## Rb2KAg3Sb2 in R-3m, -1% biaxial strain in the (10-10) plane
r2SCAN meta-GGA results
lattice constant a: 6.398 Å
cell length c: 22.68 Å
ρ: 4.868 g cm⁻³
mean nearest-neighbour (NN) spacing: 3.104 Å
min. Rb–1NN distance: 3.614 Å
longest center-to-vertex distance in the Rb coordination polyhedron: 4.115 Å

## Au₅Sn in R32, #155, -1.5% biaxial strain in the (11-20) plane
r2SCAN meta-GGA results
lattice constant a: 5.105 Å
cell length c: 14.31 Å
ρ: 16.71 g cm⁻³
mean nearest-neighbour (NN) spacing: 2.901 Å
min. Sn–1NN distance: 2.919 Å
longest center-to-vertex distance in the Sn coordination polyhedron: 3.025 Å
experiment: unstrained Au5Sn (ζ', hcp, R32): density 17.08 g/cm³; unstrained Au5Sn (R32): a = 5.092, c = 14.333 Å (diffraction)

## ScAsTe in P4/nmm, #129
r2SCAN meta-GGA results
lattice constant a: 3.910 Å
cell length c: 8.778 Å
ρ: 6.126 g cm⁻³
mean nearest-neighbour (NN) spacing: 2.884 Å

## Ta₂TiMoSi₄ in Pmm2, #25, +0.5% uniaxial strain along [010]
r2SCAN meta-GGA results
lattice constant a: 2.997 Å
lattice constant b: 7.952 Å
cell length c: 5.137 Å
ρ: 8.382 g cm⁻³
mean nearest-neighbour (NN) spacing: 2.594 Å
min. Mo–1NN distance: 2.560 Å

## Hg₃Zn₅S₆Se₂ in P3m1, #156, +0.8% biaxial strain in the (0001) plane
r2SCAN meta-GGA results
lattice constant a: 3.991 Å
cell length c: 26.48 Å
ρ: 5.814 g cm⁻³
mean nearest-neighbour (NN) spacing: 2.409 Å
min. Se–1NN distance: 2.439 Å
longest center-to-vertex distance in the Se coordination polyhedron: 2.624 Å

## CuPN₂ in I4̄2d, #122, +1.2% biaxial strain in the (001) plane
HSE06 hybrid DFT results
lattice constant a: 4.536 Å
cell length c: 7.528 Å
ρ: 5.253 g cm⁻³
mean nearest-neighbour (NN) spacing: 1.764 Å
min. Cu–1NN distance: 2.139 Å
longest center-to-vertex distance in the Cu coordination polyhedron: 2.139 Å
experiment: unstrained CuPN2 (I-42d): a = 4.503, c = 7.616 Å (powder X-ray diffraction)

## V₆CrMn in Cmmm, #65, at 5 GPa
r2SCAN meta-GGA results
lattice constant a: 5.827 Å
cell length c: 4.195 Å
ρ: 6.982 g cm⁻³
mean nearest-neighbour (NN) spacing: 2.479 Å
average distance from the Mn site to its 8 nearest neighbors: 2.514 Å

## Mg7Se5Te2 in R3m
r2SCAN meta-GGA results
lattice constant a: 4.301 Å
cell length c: 73.92 Å
ρ: 3.450 g cm⁻³
mean nearest-neighbour (NN) spacing: 2.598 Å
min. Mg–1NN distance: 2.571 Å
longest center-to-vertex distance in the Mg coordination polyhedron: 2.789 Å

## Sc₃C₂Ge in P6₃/mmc, #194, -2.25% biaxial strain in the (11-20) plane
DFT (PBEsol) results
lattice constant a: 3.219 Å
cell length c: 19.30 Å
ρ: 4.344 g cm⁻³
mean nearest-neighbour (NN) spacing: 2.342 Å
min. Ge–1NN distance: 2.940 Å
longest center-to-vertex distance in the Ge coordination polyhedron: 3.328 Å

## K₂Li₂SrP₂ in R3̄m, #166, -2% biaxial strain in the (0001) plane
r2SCAN meta-GGA results
lattice constant a: 4.416 Å
cell length c: 37.35 Å
ρ: 1.908 g cm⁻³
mean nearest-neighbour (NN) spacing: 2.841 Å
min. K–1NN distance: 3.241 Å
longest center-to-vertex distance in the K coordination polyhedron: 3.250 Å

## CdSc2SnO6 in R3, +0.5% uniaxial strain along [0001]
r2SCAN meta-GGA results
lattice constant a: 5.427 Å
cell length c: 14.63 Å
ρ: 5.566 g cm⁻³
mean nearest-neighbour (NN) spacing: 2.075 Å
min. Sc–1NN distance: 2.057 Å
longest center-to-vertex distance in the Sc coordination polyhedron: 2.214 Å

## MgPb₃TeS₂Se in P1, #1, at 1 GPa
HSE06 hybrid DFT results
lattice constant a: 7.371 Å
lattice constant b: 8.403 Å
cell length c: 8.492 Å
ρ: 7.085 g cm⁻³
mean nearest-neighbour (NN) spacing: 2.768 Å
min. Te–1NN distance: 2.868 Å

## Ba₃Nb₂TiO₉ in P3̄m1, #164
r2SCAN meta-GGA results
lattice constant a: 5.752 Å
cell length c: 7.047 Å
ρ: 6.495 g cm⁻³
mean nearest-neighbour (NN) spacing: 2.197 Å

## AlBNP in P3m1, #156
r2SCAN meta-GGA results
lattice constant a: 3.145 Å
cell length c: 16.02 Å
ρ: 3.004 g cm⁻³
mean nearest-neighbour (NN) spacing: 1.848 Å

## CsCl-type cesium bromide in Pm3̄m, #221
HSE06 hybrid DFT results
lattice constant a: 4.360 Å
ρ: 4.263 g cm⁻³
mean nearest-neighbour (NN) spacing: 3.776 Å
min. Cs–1NN distance: 3.776 Å
longest center-to-vertex distance in the Cs coordination polyhedron: 3.776 Å
experiment: a = 4.286 Å (CsCl type, 298 K), density 4.456 g/cm³ (CsCl structure)

## PdNiF₆ in R3̄, #148, spins parallel
DFT (PBEsol) results
lattice constant a: 4.888 Å
cell length c: 13.44 Å
ρ: 5.000 g cm⁻³
mean nearest-neighbour (NN) spacing: 1.933 Å
experiment: PdNiF6 (LiSbF6 type, R-3): a = 4.93, c = 13.7 Å

## C10H6S2 in P-1, at 0.5 GPa
HSE06+D3 results
lattice constant a: 5.721 Å
lattice constant b: 7.603 Å
cell length c: 9.491 Å
ρ: 1.576 g cm⁻³
mean nearest-neighbour (NN) spacing: 1.220 Å
min. S–1NN distance: 1.717 Å

## Cu2CdSiS4 in Pmn21, +0.75% biaxial strain in the (010) plane
HSE06 hybrid DFT results
lattice constant a: 7.698 Å
lattice constant b: 6.458 Å
cell length c: 6.314 Å
ρ: 4.188 g cm⁻³
mean nearest-neighbour (NN) spacing: 2.238 Å
min. S–1NN distance: 2.137 Å
experiment: Cu2CdSiS4 (Pmn21): a = 7.6, b = 6.48, c = 6.25 Å (diffraction, on the paper's own axes); unstrained Cu2CdSiS4 (orthorhombic, Pmn21): density 4.27 g/cm³ (X-ray density)

## Au₃InSb₂ in Cmcm, #63, -1% uniaxial strain along [100]
r2SCAN meta-GGA results
lattice constant a: 13.05 Å
lattice constant b: 7.650 Å
cell length c: 5.591 Å
ρ: 11.30 g cm⁻³
mean nearest-neighbour (NN) spacing: 2.833 Å
min. In–1NN distance: 2.878 Å

## SrPd₅Ga₂ in Immm, #71, +1.2% biaxial strain in the (100) plane
r2SCAN meta-GGA results
lattice constant a: 3.934 Å
lattice constant b: 7.162 Å
cell length c: 10.26 Å
ρ: 8.726 g cm⁻³
mean nearest-neighbour (NN) spacing: 2.570 Å
min. Sr–1NN distance: 3.305 Å

## FePt2Ni in P4/mmm
DFT (PBEsol) results
lattice constant a: 3.810 Å
cell length c: 3.633 Å
ρ: 15.89 g cm⁻³
mean nearest-neighbour (NN) spacing: 2.632 Å
min. Fe–1NN distance: 2.632 Å
longest center-to-vertex distance in the Fe coordination polyhedron: 2.694 Å
experiment: a = 3.871, c = 3.635 Å (ferronickelplatinum), density 15.39 g/cm³ (ferronickelplatinum)

## In3GaTe2S2 in F222
r2SCAN meta-GGA results
lattice constant a: 6.963 Å
lattice constant b: 11.43 Å
cell length c: 11.68 Å
ρ: 5.239 g cm⁻³
mean nearest-neighbour (NN) spacing: 2.815 Å
min. Ga–1NN distance: 3.440 Å

## silicon carbide (SiC) in P3m1, #156, -2% biaxial strain in the (11-20) plane
DFT (PBEsol) results
lattice constant a: 3.039 Å
cell length c: 12.34 Å
ρ: 3.328 g cm⁻³
mean nearest-neighbour (NN) spacing: 1.858 Å
min. Si–1NN distance: 1.856 Å
longest center-to-vertex distance in the Si coordination polyhedron: 1.875 Å
experiment: unstrained SiC (4-layer polytype, P63mc): density 3.19 g/cm³ (ceramic, sintered, mixed 4H/6H, powder with 0.22 wt% O)

## CsTcF₆ in R3̄m, #166, -1.5% biaxial strain in the (0001) plane
r2SCAN meta-GGA results
lattice constant a: 5.552 Å
cell length c: 15.87 Å
ρ: 4.053 g cm⁻³
mean nearest-neighbour (NN) spacing: 2.040 Å
min. F–1NN distance: 1.877 Å
longest center-to-vertex distance in the F coordination polyhedron: 1.877 Å

## TiWMoCo in Imm2, +1% uniaxial strain along [010]
DFT (PBEsol) results
lattice constant a: 3.111 Å
lattice constant b: 4.295 Å
cell length c: 8.570 Å
ρ: 11.21 g cm⁻³
mean nearest-neighbour (NN) spacing: 2.632 Å
min. W–1NN distance: 2.622 Å

## TiWCSi in R3m, #160, -1.2% biaxial strain in the (0001) plane
r2SCAN meta-GGA results
lattice constant a: 3.037 Å
cell length c: 19.43 Å
ρ: 8.722 g cm⁻³
mean nearest-neighbour (NN) spacing: 2.242 Å
min. Ti–1NN distance: 2.087 Å
longest center-to-vertex distance in the Ti coordination polyhedron: 2.087 Å

## SrNiO3 in Pm-3m
r2SCAN meta-GGA results
lattice constant a: 3.803 Å
ρ: 5.868 g cm⁻³
mean nearest-neighbour (NN) spacing: 2.059 Å

## urea (CH4N2O) in P-421m
HSE06+D3 results
remark: doubtful: two programs disagree under rVV10
lattice constant a: 5.517 Å
experiment: a = 5.596, c = 4.716 Å (81 K, diffraction)

## NbAg₃ in P4/nmm, #129, -1.5% uniaxial strain along [001]
r2SCAN meta-GGA results
lattice constant a: 2.843 Å
cell length c: 17.15 Å
ρ: 9.984 g cm⁻³
mean nearest-neighbour (NN) spacing: 2.843 Å
min. Nb–1NN distance: 2.843 Å
longest center-to-vertex distance in the Nb coordination polyhedron: 3.020 Å

## L12 Pt3Ag in Pm-3m, +1.5% uniaxial strain along [111]
r2SCAN meta-GGA results
lattice constant a: 3.980 Å
ρ: 18.27 g cm⁻³
mean nearest-neighbour (NN) spacing: 2.795 Å
min. Ag–1NN distance: 2.795 Å
longest center-to-vertex distance in the Ag coordination polyhedron: 2.833 Å
mean transverse strain ε_trans: -0.481 %
experiment: unstrained Pt3Ag (γ, L1_2 (AuCu3 type), Pm-3m): a = 3.88 Å (composition approximate)

## Zr₂TiS₂Se₄ in P3m1, #156, -2% biaxial strain in the (0001) plane
r²SCAN+D3(BJ) results
lattice constant a: 3.599 Å
cell length c: 18.20 Å
ρ: 4.965 g cm⁻³
mean nearest-neighbour (NN) spacing: 2.587 Å
min. S–1NN distance: 2.548 Å
longest center-to-vertex distance in the S coordination polyhedron: 2.548 Å

## cesium hydride (CsH) in Pm3̄m, #221
DFT (PBEsol) results
lattice constant a: 3.730 Å
ρ: 4.284 g cm⁻³
mean nearest-neighbour (NN) spacing: 3.230 Å
min. H–1NN distance: 3.230 Å
longest center-to-vertex distance in the H coordination polyhedron: 3.230 Å
experiment: a = 3.82 Å (powder, 100 K); CsH (Fm-3m): density 3410 kg/m³ (298 K)